Zr2Ni2Sn (P42/mnm): theory against experiment

Lattice constant a: calculated: DFT-r2SCAN 7.065 Å | expt.: 7.032 Å (single crystal, single-crystal X-ray diffraction)
Lattice constant c: calculated: DFT-r2SCAN 6.825 Å | expt.: 6.801 Å (single crystal, single-crystal X-ray diffraction)